Calculated properties

Task: estimate the HSE06 result for zinc pyroarsenate (Zn$_2$As$_2$O$_7$) (C2/m).
Answer: computed lowest direct bandgap 4.61 eV and computed band gap including spin-orbit coupling 4.16 eV

Q: What does HSE06 give for cubic disodium sulfide?
A: The computed lowest direct bandgap is 3.55 eV.

Task: estimate the HSE06 result for MgCl$_6$ (P$\bar{1}$).
Answer: computed lowest direct bandgap 3.86 eV

Task: estimate the HSE06 result for TlGe$_3$SbTe$_5$ (Cm).
Answer: computed lowest direct bandgap 0.44 eV and computed band gap including spin-orbit coupling 0.13 eV

Task: estimate the HSE06 result for Nd$_2$Ti$_2$O$_5$Se$_2$ (I4/mmm) (remark: 4f levels left out).
Answer: computed lowest direct bandgap 1.26 eV and computed band gap including spin-orbit coupling 1.08 eV

Q: What does HSE06 give for SmInS$_3$ (Pmc2$_1$) (remark: 4f levels left out)?
A: The computed lowest direct bandgap is 2.36 eV and the computed band gap including spin-orbit coupling is 2.21 eV.

Q: What does HSE06 give for InAlN2 (P3m1)?
A: The computed lowest direct bandgap is 2.11 eV.
Measurements on Al0.5In0.5N (alloy, wurtzite, P63mc) find an optical gap of 2.56 eV (film, sputtered on sapphire, degenerate n-type 10^20-10^21 cm-3, Burstein-Moss shifted).

Q: What does HSE06 give for Li8As2Se (R-3m)?
A: The computed lowest direct bandgap is 2.62 eV and the computed band gap including spin-orbit coupling is 1.87 eV.

Q: What does HSE06 give for Rb$_2$GeS$_3$ (C2/m)?
A: The computed lowest direct bandgap is 3.49 eV and the computed band gap including spin-orbit coupling is 3.41 eV.

Q: What does HSE06 give for Zr$_3$O$_3$N$_2$ (Cmcm)?
A: The computed lowest direct bandgap is 4.22 eV.

Task: estimate the HSE06 result for ordered SrSe$_{0.25}$S$_{0.75}$ (C2/m).
Answer: computed lowest direct bandgap 3.67 eV and computed band gap including spin-orbit coupling 3.20 eV

Q: What does r2SCAN give for Na$_2$SiP$_2$ (Ibam)?
A: The computed lowest direct bandgap is 1.55 eV.

Q: What does r2SCAN+U give for Mg$_4$FeO$_5$ (C2/m)?
A: The computed lowest direct bandgap is 2.43 eV.

Task: estimate the HSE06+D3 result for LiGe2N3 (Cmc21).
Answer: computed lowest direct bandgap 4.60 eV, computed band gap including spin-orbit coupling 4.60 eV, mass per unit volume 5.02 g/cc and formation energy with respect to competing phases -116 meV per atom
In the lab, it shows a band gap of 4.16 eV and an optical gap of 3.9 eV (at room temperature, by diffuse reflectance, on a powder).

Task: estimate the HSE06 result for Al$_4$GeC$_4$ (P6$_3$mc).
Answer: computed lowest direct bandgap 2.43 eV, computed band gap including spin-orbit coupling 1.62 eV, mass per unit volume 3.65 g/cc and formation energy with respect to competing phases 120 meV per atom

Q: What does HSE06 give for praseodymium orthotantalate (PrTaO$_4$) (P2$_1$/c) (remark: 4f levels left out)?
A: The computed lowest direct bandgap is 5.34 eV.

Task: estimate the HSE06 result for RbInTe$_2$ (I4/mcm).
Answer: computed lowest direct bandgap 2.24 eV, computed band gap including spin-orbit coupling 1.68 eV, mass per unit volume 5.01 g/cc and formation energy with respect to competing phases -53 meV per atom

Q: What does HSE06 give for Sc$_3$Ge$_6$N$_{11}$ (P4bm)?
A: The computed lowest direct bandgap is 3.76 eV.

Task: estimate the HSE06 result for BaPO3F (P21/c).
Answer: computed lowest direct bandgap 7.32 eV and computed band gap including spin-orbit coupling 7.32 eV

Q: What does HSE06 give for Rb$_3$Mg$_2$Cl$_7$ (I4/mmm)?
A: The computed lowest direct bandgap is 6.48 eV.

Q: What does r2SCAN+rVV10 give for ScSbS$_3$ (P2$_1$/m)?
A: The computed lowest direct bandgap is 1.20 eV.

Q: What does HSE06 give for HfGeTe$_4$ (Cmc2$_1$)?
A: The computed lowest direct bandgap is 0.92 eV and the computed band gap including spin-orbit coupling is 0.69 eV.
Experiment gives it an optical gap of 0.6 eV (assuming an indirect gap, at room temperature, from a Tauc plot of absorption).

Q: What does HSE06 give for AlGeSe3 (P-31m)?
A: The computed lowest direct bandgap is 2.54 eV.

Q: What does HSE06 give for Tm$_2$GeI$_2$ (R$\bar{3}$m) (remark: 4f levels left out)?
A: The computed lowest direct bandgap is 1.04 eV.

Q: What does HSE06 give for ringwoodite (dimagnesium silicate)?
A: The computed lowest direct bandgap is 7.04 eV.
Measurements on Mg2SiO4 (forsterite, Pnma) find a band gap of 8.7 eV (300 K, normal-incidence specular reflectance).

Task: estimate the HSE06 result for CuIn$_5$S$_8$ thiospinel.
Answer: computed lowest direct bandgap 1.17 eV and computed band gap including spin-orbit coupling 1.08 eV
In the lab, CuIn5S8 (alloy, Fd-3m) shows a smallest direct gap of 1.62 eV (300 K, photoresponse edge of a surface barrier) and a band gap of 1.35 eV (0 K, intrinsic resistivity and Hall effect).

Q: What does HSE06 give for Cs$_4$InI$_5$ (I4)?
A: The computed lowest direct bandgap is 3.69 eV.

Q: What does HSE06 give for SnH$_3$CPO$_3$ (P2$_1$/c)?
A: The computed lowest direct bandgap is 4.90 eV.

Task: estimate the HSE06 result for Ba$_3$Sn$_2$O$_7$ (I4/mmm).
Answer: computed lowest direct bandgap 3.97 eV and computed band gap including spin-orbit coupling 3.64 eV

Task: estimate the HSE06+D3 result for Pd$_4$Te$_3$I$_4$ (P$\bar{1}$).
Answer: computed lowest direct bandgap 1.18 eV, computed band gap including spin-orbit coupling 0.92 eV, mass per unit volume 7.00 g/cc and formation energy with respect to competing phases 33 meV per atom

Q: What does HSE06 give for SrP (P$\bar{6}$2m)?
A: The computed lowest direct bandgap is 1.84 eV and the computed band gap including spin-orbit coupling is 1.12 eV.

Task: estimate the HSE06 result for cadmium silicon diphosphide (CdSiP$_2$) (P$\bar{4}$m2).
Answer: computed lowest direct bandgap 1.30 eV
When CdSiP2 (chalcopyrite, I-42d) is measured, the smallest direct gap is 2.65 eV (293 K, thermoreflectance).